DFT results

## Ga3AlN4 (gallium aluminum nitride) (#215), uniaxial [111] strain of +0.5%
PBE results
remark: without LO-TO splitting
highest zone-center phonon frequency: 675 cm⁻¹

## Ti2CN (#166)
PBE results
lattice constant a: 3.032 Å
lattice constant c: 14.89 Å
density: 5.116 g/cm³
mean distance to the nearest neighbour: 2.143 Å
shortest distance from Ti to its first shell of neighbours: 2.140 Å
longest distance from Ti to its first shell of neighbours: 2.152 Å

## Zn2SeTe (P3m1), at 6 GPa
PBEsol results
remark: without LO-TO splitting
highest zone-center phonon frequency: 246 cm⁻¹

## TaRuRhCo (Pmmm)
r2SCAN results
density of states within about 0.2 eV of the Fermi level: 0.822 states/eV per atom
mean Fermi velocity: 4.044 10⁵ m/s

## TiMoCSi (#160)
PET-MAD-S 1.6 (machine-learned potential) results
shear modulus (Hill average): 99.84 GPa
Young's modulus (Hill average): 252.7 GPa
elastic constant C11: 278.3 GPa
elastic constant C12: 99.82 GPa
elastic constant C13: 132.0 GPa
elastic constant C33: 351.4 GPa

## VWO5 (I4mm)
CHGNet 0.3.0 (machine-learned potential) results
volume: 17 Å³ per atom

## GeBi2Se2Te2 (#166)
rVV10 results
remark: doubtful: the gap is so narrow that the bands may be crossed or inverted
calculated smallest direct gap: 0.018 eV

## InAlP2 (indium aluminum phosphide) (#115), +1.6% equibiaxial strain in (001)
GW (G0W0 from PBE) results
calculated band gap: 2.2 eV
experiment: In0.5Al0.5P (zincblende random alloy, F-43m): smallest direct gap = 2.6 eV (film, low-temperature optical absorption)